DFT results

Crystal, Symmetry, Theory, Cell volume per atom [Å^3/atom], observed
Pt, P63/mmc, r²SCAN, 15.3, Pt (Fm-3m): volume = 15.09 Å³/atom (diffraction)
Y2Ag2Mg2Ga, Cm, r²SCAN, 21.9, -
Ge2ZnO2Br2, P-1, rev-vdW-DF2, 19.0, -
Li2PtO3, C2/m, r²SCAN, 9.3, -
YPSe4, P-1, r2SCAN+D3(BJ), 26.9, -
ScSbS2, C2/c, GGA-PBEsol, 23.0, -
Ag2Au5, C2/c, PET-MAD-S 1.6 (machine-learned potential), 17.8, -
Sr4Pt2Pd, R-3m, r2SCAN+SOC, 28.3, -
ScYO4, Cm, GGA-PBEsol, 11.5, -
CoMnTi4, P2/m, GGA-PBEsol, 13.8, -
Au2PdTi, Pmmn, EAM (force field), 16.9, -
Ti6CuAl2, P-62m, r2SCAN+SOC, 16.3, -
Mo2WNb, Immm, GGA-PBEsol, 15.9, -
Zn2Pd12NbTa, I4/mmm, SOGGA, 14.4, -
Au6Rb4Cs2SbAs3, Pm, N12, 31.7, -
YBO2Se, Cmc21, GGA-PBEsol, 19.1, -